First-principles data

In experiments on C23H11F5O2S2 (P-1) at ambient pressure, the volume is 11.21 Å³/atom (293 K, diffraction). When C23H11F5O2S2 (space group P-1) (P = 1.5 GPa) is calculated with HSE06+D3(BJ) (remark: doubtful: the cell isn't fully relaxed), the volume per atom is 10 A^3/atom.

We ran DFT (PBEsol) on LiAgScAlS4 (space group I-4) and found that its volume per atom is 21 A^3/atom.

Experimentally, unstrained YN (Fm-3m) has a volume of 14.65 Å³/atom (diffraction). We ran HSE06 hybrid DFT on rock-salt YN (space group Fm-3m) (-1% biaxial strain in the (111) plane) and found that its volume per atom is 14 A^3/atom.

When Si5Se7 (space group C2/m) is calculated with DFT (PBEsol), the volume per atom is 21 A^3/atom.

When CsKI2O6 (space group Pm) is calculated with HSE06 hybrid DFT, the volume per atom is 20 A^3/atom.

We ran HSE06 hybrid DFT on Cd4SSe2Te (space group I-42m) and found that its volume per atom is 30 A^3/atom.

We ran HISS on ZnCdMnNbO6 (space group P1) (collinear AFM, moments changing sign from one (010) plane to the next) and found that its volume per atom is 11 A^3/atom.

Experimentally, MoN (P63mc) has a volume of 10.01 Å³/atom (diffraction). When δ-MoN (space group P63mc) is calculated with DFT (PBEsol), the volume per atom is 10 A^3/atom.

We ran r2SCAN meta-GGA on RbIrS2 (space group P63/mmc) and found that its volume per atom is 21 A^3/atom.

When Sr2ZrPt3Sb4 (space group P-4m2) is calculated with r2SCAN meta-GGA, the volume per atom is 24 A^3/atom.

We ran r2SCAN meta-GGA on Sn4SSeTe2 (space group Cmmm) and found that its volume per atom is 29 A^3/atom.

When WNi2 (space group I4/mmm) is calculated with PET-OMat-S (machine-learned potential), the volume per atom is 12 A^3/atom.